Simulation summary

compound  space group  system  theory  result  experimental value
orthorhombic HfZr$_{3}$SiC$_{2}$  No. 63  -  HSE06  theoretical band gap 0.00 eV  -
rhombohedral Se  No. 166  pressure: 8 GPa  HSE06+D3(BJ)  volume 19.6 Å³ per atom  Se (P21/c) at ambient pressure: volume 28.47 Å³/atom (173 K, diffraction)
ZrPtO4  I41md  -  HSE06  density 8.205 g/cm³; mean distance to the nearest neighbour 2.004 Å; lattice constant a 6.678 Å; lattice constant c 6.359 Å; mean distance from the Zr site to its 6 nearest neighbours 2.077 Å  -
orthorhombic Ni$_{2}$CuIn  No. 59  -  mBEEF  volume 12.9 Å³ per atom  -
tetragonal LuCu$_{2}$O$_{4}$  No. 88  ε_[001] = +1%, uniaxial  r2SCAN  density of states within about 0.4 eV of the Fermi level 0.248 states/eV per atom; spin polarisation near the Fermi level 88.15 %; largest spin moment on one atom 0.319 μB; energy relative to the unstrained cell 0.993 meV/atom; uniaxial stress, positive in tension 3.349 GPa  -
orthorhombic Fe$_{5}$CoGa$_{2}$  No. 55  ε_[100] = -0.5%, uniaxial  PBEsol  volume 11.6 Å³ per atom  -
SrTeWO6  P3  -  r2SCAN  elastic constant C33 47.83 GPa; elastic constant C44 33.22 GPa; Poisson's ratio (Hill average) 0.293; longitudinal speed of sound in a polycrystal 3.852 km/s; transverse speed of sound in a polycrystal 2.085 km/s; elastic Debye temperature 280.0 K  -
tetragonal Sr$_{3}$AsClBr$_{2}$  No. 123  (001) in-plane biaxial strain of +1%  TASK  electron effective mass 0.44 electron masses  -